We ran WC on TaVS5 in Pm and found that its density of states within about 0.2 eV of the Fermi level is 0.479 states/eV per atom. We ran GGA-PBE on Al2CS in R3m and found that its lattice constant a is 3.460 Å, its lattice constant c is 18.23 Å, its density is 2.584 g/cm³, its mean distance to the nearest neighbour is 2.047 Å, its shortest distance from S to its first shell of neighbours is 2.324 Å and its longest distance from S to its first shell of neighbours is 2.613 Å. We ran r2SCAN+SOC on GaInBN3 in P3m1 (remark: doubtful: it includes the strain energy of another functional's geometry) and found that its formation energy is -0.15 eV per atom. When CdGeO2Br2 in Pmm2 (using the CdGeO2Cl2 cell parameters) is calculated with DFT-LDA, the theoretical band gap is 0.22 eV. We ran GGA-PBEsol on CoNi2Si6 in P-3m1 (-4.5% biaxial strain in the (0001) plane) and found that its strain normal to the (0001) plane is 3.077 %. We ran PBE+U on rutile-type cobalt(II) fluoride (-4.5% isotropic strain within the (001) plane) and found that its theoretical band gap is 3.44 eV. When silica in P6222 is calculated with GGA-PBEsol, the lowest optical phonon at the zone centre (negative if imaginary) is -65.12 cm⁻¹. When cubic barium titanate (pressure: 2 GPa) is calculated with GW (G₀W₀@PBE), the theoretical smallest direct gap is 3.112 eV. Experimentally, BaTiO3 (Pm-3m) at ambient pressure has a band gap of 3.41 eV (thermal gap from high-temperature equilibrium conductivity (above 600 C), conductivity minimum vs PO2). When Sb2AlFeO6 in Pmm2 (using the Sb2RuFeO6 cell parameters) is calculated with GGA-PBEsol, the mean distance to the nearest neighbour is 1.928 Å and the mean distance from the Al site to its 5 nearest neighbours is 1.890 Å. We ran MACE-MPA-0 (machine-learned potential) on Cu2PbO2 in C2/c and found that its volume is 15.7 Å³ per atom. In the lab, it shows a volume of 15.08 Å³/atom (diffraction). We ran GGA-PBE on Pd4S5F3 in Imm2 and found that its density of states within about 0.4 eV of the Fermi level is 0.528 states/eV per atom. When LaLu2NbO7 in Cmcm is calculated with GGA-PBE, the density is 7.848 g/cm³, the mean distance to the nearest neighbour is 2.085 Å, the lattice constant a is 10.52 Å, the lattice constant b is 7.407 Å, the lattice constant c is 7.534 Å and the mean distance from the Lu site to its 7 nearest neighbours is 2.331 Å. We ran PET-OMat-S (machine-learned potential) on Na2Cd3Te4 in P-43m (pressure: 0.5 GPa) and found that its volume is 34.9 Å³ per atom. When PbCr2GeO6 in P4mm is calculated with DFT-LDA, the net magnetic moment is 0.40 μB per atom. We ran GGA-PBEsol on iron diarsenide in Pnnm and found that its bulk modulus is 160 GPa. When CuZn3O4 in P3m1 is calculated with DFT-LDA (remark: doubtful: it includes the strain energy of another functional's geometry), the formation energy is -1.40 eV per atom.